DFT results

Formula & Space group & System & Method & Result & experiment \\
\hline
Pt4Al3GaGe4 & P-43m & - & DFT (PBEsol) & bulk modulus B$_{0}$ 136 GPa & - \\
AlTi$_{2}$O & P6$_{3}$/mmc & - & r2SCAN meta-GGA & basal-plane ρ$_{e}$-ph at room temperature 49.60 μΩ·cm; phonon-limited electrical resistivity ρ$_{c}$ at room temperature 84.11 μΩ·cm; electron-phonon mass enhancement parameter λ 0.476; mean free path of electrons at room temperature 3.445 nm & - \\
PdV & P4/mmm, #123 & - & r2SCAN meta-GGA & mean density of states in a window of roughly ±0.2 eV centred on E$_{F}$ 0.886 states/eV per atom; ⟨v$_{F}$⟩ 4.071 10⁵ m/s; Drude ħω_p (rms average over x, y and z) 5.670 eV; ab-plane unscreened plasma frequency 5.685 eV; Drude plasma frequency for light polarized along c 5.639 eV; ⟨ρλ⟩ (orientational average) 7.172 10⁻¹⁶ Ω m² & - \\
zinc blende mercury(II) selenide & F$\bar{4}$3m, #216 & -1% uniaxial strain along [111] & MACE-MPA-0 (machine-learned potential) & mean atomic volume 31.0 Å^3/atom & unstrained HgSe (F-43m): volume 28.07 Å³/atom (diffraction) \\
PtSr$_{2}$Zn & Amm2, #38 & - & rMS-RPBEl & mean atomic volume 29.7 Å^3/atom & - \\
Ca2AuBi & Fm-3m & - & DFT-LDA & mean atomic volume 25.2 Å^3/atom & - \\
K2PbSe2O8 & R-3m & -1.6% biaxial strain in the (11-20) plane & PBEsol+D3 & strain energy E$_{s}$ 2.017 meV per atom; mean biaxial stress (tension positive) -1.373 GPa & - \\
BaNaO$_{6}$ScW & F$\bar{4}$3m, #216 & - & r2SCAN meta-GGA & formation energy -2.98 eV atom⁻¹ & - \\
In$_{2}$N$_{4}$ScY & I4/mmm, #139 & at 8 GPa & PET-OMAD-S (machine-learned potential) & softest optical mode frequency at q = 0 (negative if unstable) 107.1 cm-1 & - \\
Al$_{2}$AsIn$_{2}$Sb$_{3}$ & P3m1, #156 & - & LAK & mean atomic volume 32.1 Å^3/atom & - \\
C$_{4}$V$_{3}$Zr & Pm$\bar{3}$m, #221 & - & r2SCAN-L & formation energy -0.50 eV atom⁻¹ & - \\
In$_{2}$O$_{6}$W & P$\bar{3}$1m, #162 & - & r2SCAN meta-GGA & formation energy -1.97 eV atom⁻¹ & - \\